Calculated properties

HSE06 predicts that LaLuO3 in R-3 has a theoretical min. direct gap of 4.92 eV, a theoretical SOC-corrected band gap of 4.89 eV, a theoretical density of 7.49 g/cm³ and a signed distance to the hull of all other phases (positive above) of 40 meV/atom. Experimentally, LaLuO3 (Pnma) has an optical gap of 5.6 eV (at an unstated temperature, on a single crystal).
HSE06 gives tetragonal LiReO4 in P42/nmc a theoretical min. direct gap of 5.60 eV.
HSE06 gives Bi2Mn(TeO6)(SeO4)2 in P-31c a theoretical min. direct gap of 3.44 eV and a theoretical SOC-corrected band gap of 3.48 eV.
HSE06 predicts that cubic Na2MgCl4 in Fd-3m has a theoretical min. direct gap of 6.51 eV.
HSE06 gives tetragonal Bi2O3 in P-421c a theoretical min. direct gap of 2.86 eV, a theoretical density of 8.73 g/cm³ and a signed distance to the hull of all other phases (positive above) of 12 meV/atom. In the lab, it shows a band gap of 2.58 eV (β, tetragonal) and a density of 9.14 g/cm³ (β, tetragonal).
r2SCAN0 predicts that argutite (GeO2) has a theoretical min. direct gap of 5.43 eV, a theoretical density of 6.40 g/cm³ and a signed distance to the hull of all other phases (positive above) of -552 meV/atom. In the lab, it shows a band gap of 4.6 eV (rutile) and a density of 6.279 g/cm³ (rutile structure, 298 K).
HSE06+D3 predicts that orthorhombic CsMg2BiTe in Pnma has a theoretical min. direct gap of 1.51 eV, a theoretical SOC-corrected band gap of 1.14 eV, a theoretical density of 5.27 g/cm³ and a signed distance to the hull of all other phases (positive above) of 62 meV/atom.
HSE06 predicts that Ba2GaTaO6 in Fm-3m has a theoretical min. direct gap of 5.52 eV.